When H⁺ fragment ion production via e⁻ + HCOOH → HOCO + H⁺ + 2e⁻ in the gas phase (parent molecule: formic acid) is calculated with r2SCAN-D4//ωB97X-D3(BJ), the Eth (thermochemical, 0 K) is 17.67 eV.

When MoOCl4 adsorbed on a full inhibitor layer of bis(dimethylamino)dimethylsilane (bound by SiMe2(NMe2)2 + H* → SiC4H12N* + C2H7N; 1.8 per nm²) on amorphous Al2O3 with 7.2 OH per nm² (1.11 nm² cell) is calculated with transition-state theory on HSE06-D3(BJ)//r2SCAN+rVV10 (remark: not checked against measurements; its electronic state is in doubt; one patch of a glass that a learned potential made; the slab has a lower form; with estimated vibrations), the Arrhenius activation energy Ea,des for desorption of the intact molecule, T = 400 °C is 0.58 eV, the log10(k_des/s⁻¹) for molecular desorption at 250 °C is 11.0, the log10(k_des/s⁻¹) for molecular desorption at 400 °C is 12.3 and the log10(k_des/s⁻¹) for molecular desorption at 550 °C is 13.0.

We ran rev-vdW-DF2 with spin-orbit coupling on monolayer SnS2 on monolayer ZrS2 (parallel, AbC AbC stacking) (sites lettered from the bottom, anions in capitals, strained to a common lattice) (remark: not checked against measurements) and found that its Γ-point valence band edge referenced to the upper vacuum level is -6.618 eV, its layer-projected weight of the valence band maximum (VBM) on layer 1 from the bottom is 99 %, its layer-projected weight of the valence band maximum (VBM) on layer 2 from the bottom is 1 %, its CBM energy at the M point referenced to the top-surface vacuum level is -5.612 eV, its proportion of the conduction-band-edge state localised in layer 1 from the bottom is 71 % and its proportion of the conduction-band-edge state localised in layer 2 from the bottom is 29 %.

When HfCp(NMe2)3 adsorbed on bare α-MoO3(010) (coverage 0.77 per nm², intact) is calculated with RPBE-D3//r2SCAN+rVV10 (remark: not checked against measurements; the gap nearly closes, so it's sensitive to the cell and method), the E_ads (negative for stable adsorption) is -1.07 eV.

When one HCl molecule in SiO2 (amorphous) (at one cell's bottleneck, in a ring of 9 Si and 9 O atoms, centred 2.51 Å from the nearest atom of the undisturbed glass, closest contact H to O 1.70 Å, at the transition state) is calculated with r2SCAN+rVV10 (remark: a learned potential made the glass), the harmonic vibrational frequency of the guest's highest mode with the glass atoms frozen is 2700 cm⁻¹, the ω_harm of the guest (2nd highest mode, fixed host) is 530 cm⁻¹, the 3rd highest harmonic frequency from the guest-only partial Hessian is 360 cm⁻¹, the harmonic vibrational frequency of the guest's 4th highest mode with the glass atoms frozen is 210 cm⁻¹ and the harmonic vibrational frequency of the guest's 5th highest mode with the glass atoms frozen is 80 cm⁻¹.

When an O atom (bonded to 1 Ga and 3 Zn; 2.72 Å from the defect) at an O vacancy holding one H (charge -1; as H on metal; the missing O was bonded to 2 Ga and 1 Zn; nearest metals Ga at 1.6 Å, Ga at 1.7 Å, Zn at 2.1 Å, Zn at 2.6 Å and Zn at 3.5 Å) in amorphous gallium-zinc oxide (1:2 Ga:Zn) is calculated with r²SCAN (remark: not checked against measurements; a learned potential made the glass; metals trap two of the electrons, and in HSE06 such forms are almost never as stable as charge +1; without the cell's charged background, about 0.2 eV higher per unit of positive charge; with the core hole its sign may differ), the initial-state O 1s core-level shift (CLS) from the mean O binding energy in the defect-free film is -0.24 eV and the initial-state O 1s core-level shift (CLS) from the same atom's binding energy in the pristine structure is -0.15 eV.

We ran GGA-PBEsol on the anatase polymorph of TiO2 with 2 Sc and 2 Ta incorporated substitutionally at Ti sites for every 8 formula units (lowest arrangement found, stress-free) (remark: the same calculation in r2SCAN+rVV10 missed its lab check; these methods wrongly put other TiO2 phases below rutile) and found that its total energy with respect to the rutile phase is -53.8 meV per formula unit.

We ran scalar-relativistic ωB97M-V on a two-atom system of uncharged Ne and In in free space (lowest electronic state found, relative to the separate atoms) (remark: not checked against measurements) and found that its interaction potential at an internuclear distance of 1.1 Å is 56.30 eV, its interaction potential at an internuclear distance of 1.2 Å is 35.59 eV, its interaction potential at an internuclear distance of 1.3 Å is 22.63 eV, its interaction potential at an internuclear distance of 1.4 Å is 14.55 eV, its interaction potential at an internuclear distance of 1.5 Å is 9.477 eV and its interaction potential at an internuclear distance of 1.6 Å is 6.268 eV.

When a Ga atom (bonded to 5 O at 1.83 to 2.04 Å) in reduced-density amorphous InGaZnO4 (ρ = 5.53 g cm⁻³) (defect-free, quenched sample 7) is calculated with r²SCAN (remark: such values missed their lab check; a learned potential made the glass), the ⁷¹Ga NMR quadrupolar coupling parameter C_Q is 13.7 MHz and the asymmetry parameter η of the electric field gradient tensor is 0.68.

We ran r2SCAN+rVV10 on a free-standing (011) film of 6 cation layers cut from monoclinic (P21/c) Hf0.5Zr0.5O2 (Hf and Zr in alternate planes, bare) (remark: not checked against measurements) and found that its eff. coordination no., cation layer 1 from the surface, avg. of both faces is 5.25, its eff. coordination no., cation layer 2 from the surface, avg. of both faces is 6.45 and its eff. coordination no., cation layer 3 from the surface, avg. of both faces is 6.8.

We ran CCSD(T)//PBE0-D3(BJ) on the gas-phase reaction SiCpF3 → SiF3 + Cp (remark: not checked against measurements) and found that its ΔH_diss(298 K) of the bond is 346.4 kJ mol⁻¹.

When the encounter complex in the gas-phase protolytic reaction of IrCl3 with HI yielding IrCl2I and HCl (triplet) is calculated with r2SCAN-D4//ωB97X-D3(BJ) (remark: not checked against measurements; strong spin-orbit coupling is left out), the enthalpy relative to the separated reactants at 298 K is -70.8 kJ mol⁻¹.

When an M-phase (P21/c) ZrO2 (-111) film with 2 layers of metal ions and vacuum on both sides (with 4 H2O taken up on each face per 44 Å² cell) is calculated with r2SCAN+rVV10 (remark: not checked against measurements; some molecules are loosely bound and turn easily; sensitive to the arrangement of H; the k-mesh can miss a band edge), the χ (bulk CBM, two-surface average) is 1.38 eV.

We ran transition-state theory on ωB97M-V//r2SCAN+rVV10 on bis(dimethylamino)dimethylsilane adsorbed on β-Si3N4(0001) with 6.0 OH/nm² and 6.0 NH/nm² (1.50 nm² cell, gas at 10 Pa) (remark: not checked against measurements; the slab has a lower form) and found that its log10(θ) at adsorption-desorption equilibrium for the intact molecule, 250 °C, reactions ignored is -5.5.

When a 5-layer stack of WS2 in AbA BcB CaC BcB CbC stacking (sites lettered from the bottom, anions in capitals) is calculated with rev-vdW-DF2 with spin-orbit coupling (remark: not checked against measurements), the computed Eg is 0.95 eV.

We ran r²SCAN on a Zn atom (bonded to 5 O at 1.99 to 2.38 Å) in amorphous gallium-zinc oxide (5:1 Ga:Zn) (defect-free, quenched sample 2) (remark: such values missed their lab check; a learned potential made the glass; the sign means little, as η is near 1) and found that its QCC C_Q for Zn-67 is 11.1 MHz and its asymmetry parameter η of the electric field gradient tensor is 0.98.

We ran rev-vdW-DF2//PBE0-D3(BJ) on the gas-phase reaction Rh(acac)(cod) → Rh(cod) + acac (acac: acetylacetonate, cod: 1,5-cyclooctadiene) (remark: not checked against measurements) and found that its ΔH_298K of reaction is 423.3 kJ mol⁻¹.

When a Nb substitutional on Hf in polar orthorhombic hafnium oxide (Pca21, No. 29) is calculated with DD-RSH-CAM, the Nb–O nearest-neighbour bond length for charge -3 is 2.14 angstrom, the Nb off-site displacement, q = -3 is 0.52 angstrom, the Nb–O nearest-neighbour bond length for charge -4 is 2.12 angstrom, the Nb off-site displacement, q = -4 is 0.61 angstrom, the Nb–O nearest-neighbour bond length for charge -5 is 2.11 angstrom and the Nb off-site displacement, q = -5 is 0.65 angstrom.

We ran harmonic transition-state theory on rev-vdW-DF2 on the elementary step *Al(CH3)3Cl + *WOCl3 → *Al(CH3)2Cl + *WO(CH3)Cl3 on the W(110) surface (remark: this method missed its lab check on barriers; the barrier may be far too high, as the path may not begin at the reactant's lowest pose; only an estimate, as no saddle converged; further bonds break past the saddle) and found that its log10(k_rev/s⁻¹) at 300 °C, per site at unit coverages is -5.3.

We ran detailed balance with unit sticking on optB88-vdW//rev-vdW-DF2 on TiCpCl3 adsorbed on Si-terminated C54-TiSi2(111) (remark: the same calculation in rev-vdW-DF2 missed its lab check on binding energies) and found that its log₁₀ of the desorption rate coefficient in s⁻¹ at 200 °C is 10.0, its log₁₀ of the desorption rate coefficient in s⁻¹ at 300 °C is 11.2 and its log₁₀ of the desorption rate coefficient in s⁻¹ at 400 °C is 12.0.

When H in an interstitial position in c-silicon (charge 0, spin 1/2, about D3d symmetry, nucleus: Si with 4 Si at 2.36 Å, 6.68 Å from the atom with the most spin, mean of 6 alike) is calculated with DD-PBE0 on HSE06 geometries (remark: this charge is never the stable one; probably depends on the cell's size), the integrated spin magnetization in the atom's Voronoi volume is 0.001 electrons.

When N2H4* + Cl* -> NH2NH* + HCl* on Rh (111) is calculated with rev-vdW-DF2, the N–H distance in the transition state, breaking bond is 1.63 angstrom, the H-Cl bond length in the transition state (forming bond) is 1.40 angstrom, the transition-state imaginary-mode wavenumber with immobile slab atoms, sign dropped is 183 cm⁻¹, the q_ads(TS), net Bader charge is -0.27 e and the ΔE_ZPE‡ for the forward reaction is -0.16 eV.

We ran RPBE//PBE0-D3(BJ) on the gas-phase reaction AlH2Br → AlH2 + Br (remark: not checked against measurements) and found that its ΔH_298K of reaction is 397.0 kJ mol⁻¹.

When CH3C(C)CH3/Ru(0001) is calculated with rev-vdW-DF2 (remark: this method missed its lab check), the E_f (vs. CH4(g), H2(g)) is 2.18 eV.

We ran ωB97M-V//ωB97X-D3(BJ) on the gas-phase dissociation ZnEt(tBu) → ZnEt + tBu (remark: not checked against measurements) and found that its 0 K bond dissociation energy is 2.48 eV.

When F_O in an MIM capacitor (orthorhombic Hf0.5Zr0.5O2 insulator, TiN(111) electrodes) (8.6 Å from the electrode's outer plane at interface 2, in the orthorhombic Hf0.5Zr0.5O2, at a site bonded to 2 Hf + 1 Zr, 6.3×10¹³ per cm²) is calculated with r²SCAN (remark: one site in one model), the change in the electrode's Bader electron count caused by the defect is 0.03, the Bader partial charge of F is -0.82 e and the d_min of the F atom (bond to Hf) is 2.15 angstrom.

We ran r2SCAN-D4//PBE0-D3(BJ) on the gas-phase reaction Pt(MeCp)Me3 + SiH4 → Pt(MeCp)HMe2 + SiH3Me (remark: not checked against measurements) and found that its ΔH_298K for the reaction is -54.8 kJ mol⁻¹.

When gaseous SnHMe (name: hydrido(methyl)tin) is calculated with r2SCAN-D4//ωB97X-D3(BJ) (remark: not checked against measurements), the vertical ionisation energy (VIE) is 8.29 eV, the AIE (cation rearranges) is 7.22 eV, the VEA is 1.01 eV, the adiabatic electron affinity EA_ad is 1.09 eV and the vertical detachment energy (VDE) of the anion is 1.09 eV.

When H3PO4-assisted hydrolysis of the Si–O bond in Si(OH)3-OAl(OH)2(H2O) (aluminum silicate cluster model) in aqueous solution (3 further explicit waters, etchant at 1 mol/L, an alternative to the lowest path found, associative path) is calculated with r2SCAN-D4/SMD//B3LYP-D4 (remark: this method missed its lab check; the metal has fewer neighbors than in many solids, so may react far more easily than its film; the metal may hold too few waters; forms with a further bridge, which can be much lower, were left out), the Gibbs free energy barrier at 25 °C (largest rise from the reactants or any preceding minimum) is 78.5 kJ mol⁻¹.

When the first intermediate in the aqueous cleavage of the Si-N bond of SiF3-NHSiH3 (a cluster model of silicon nitride) by water (helped by ethylenediamine) (3 further explicit waters, etchant at 1 mol/L, associative path; at this point: adduct) is calculated with B3LYP-D4/C-PCM, the Si-N bond distance (bond to the leaving group) is 1.715 angstrom, the d(Si–O) of the new bond is 1.729 angstrom and the angle between the newly formed bond and the leaving-group bond is 124 deg.

We ran CCSD(T)//ωB97X-D3(BJ) on electron-impact ion-pair formation from gas-phase NO2 giving NO⁺ and O⁻ (remark: not checked against measurements) and found that its Eth (thermochemical, 0 K) is 10.83 eV.

We ran r²SCAN on LuPt2Si2 (I4/mmm, No. 139) (remark: the lattice has imaginary phonons at 295 K in one or more functionals) and found that its lattice parameter along the a axis is 4.1409 angstrom and its c-axis lattice parameter is 9.7517 angstrom. In the lab, it shows a = 4.095, c = 9.939 Å (diffraction).